Simulation summary

- tetragonal YOF (space group P4/nmm): HSE06 theoretical band gap 6.70 eV [measured: YOF (R-3m): band gap = 7.2 eV (powder)]
- tetragonal Pd8Ag intermetallic (space group I4/mmm), +3.6% equibiaxial strain in (001): r²SCAN theoretical band gap 0.00 eV
- tetragonal iron cobalt nitride Fe4Co4N (space group I4/mmm), shear strain of +2.4% between the [110] and [001] directions: r²SCAN theoretical band gap 0.00 eV
- trigonal CoPt intermetallic (space group P-3m1), +0.5% equibiaxial strain in (0001): PBEsol mean in-plane stress, positive in tension 2.486 GPa
- rhombohedral rhodium telluride Rh3Te2 (space group R32): mBEEF volume 19.5 Å³/atom [measured: Rh3Te2 (Cmcm): volume = 17.70 Å³/atom (diffraction)]
- Cs2TlCl5 (space group I4mm), +0.75% uniaxial strain along [110]: PBEsol electron effective mass 0.61 m_e
- triclinic C3H3N3S3 (space group P-1), at p = 2 GPa: CHGNet 0.3.0+D3(BJ) (machine-learned potential) (remark: doubtful: it relaxed to a cell whose proportions differ from the given one's by over 8%) volume 10.9 Å³/atom [measured: C3H3N3S3 (P-1) at ambient pressure: volume = 13.54 Å³/atom (173 K, diffraction)]
- monoclinic barium strontium oxide BaSr2O3 (space group C2/c): HSE06 energy relative to the Immm order -0.459 meV/atom
- Pb4Zn2S3Te3 (space group P3m1), at 3 GPa: HSE06 electron effective mass 0.75 m_e
- Ag3P (space group Pm-3m): PBEsol formation energy 0.29 eV/atom
- rhombohedral vanadium platinum sulfide VPt2S6 (space group R-3), ↑↓↑↓ spin stacking of (10-10) planes: LDA magnetic moment 0.00 μB/atom
- tetragonal Sc3Co2Zn intermetallic (space group P4/mmm), ↑↓↑↓ spin stacking of (110) planes: HSE06 (remark: doubtful) volume 17.6 Å³/atom